[SCAN] SbBr3 (C2/m), Cl(Br) center (site 2 of 2), on 1 of 24 sublattice sites: theoretical width of the largest electronic gap close to E_F = 2.401 eV, theoretical energy gap between occupied and unoccupied states = 2.401 eV
[DFT-PBE] Si2N2O (Cmc21), C substituting for N, 1 in 12: theoretical width of the largest electronic gap close to E_F = 3.395 eV, theoretical energy gap between occupied and unoccupied states = 1.369 eV
[GFN1-xTB (tight binding)] MoSSe (P-6m2), S(i)^0 center, simulation box of 24 atoms (remark: doubtful: it relaxed to a cell whose proportions differ from the given one's by over 8%): theoretical width of the largest electronic gap close to E_F = 0.296 eV, theoretical energy gap between occupied and unoccupied states = 0.296 eV; vs experiment: MoSSe (P3m1): optical gap = 1.68 eV (film, 1 layer, photoluminescence)
[r2SCAN+D3(BJ)] SnSiO4 (Cmmm), under +0.8% of biaxial strain in the (001) plane ({001} on the underlying tetragonal axes): theoretical width of the largest electronic gap close to E_F = 2.759 eV, theoretical energy gap between occupied and unoccupied states = 2.759 eV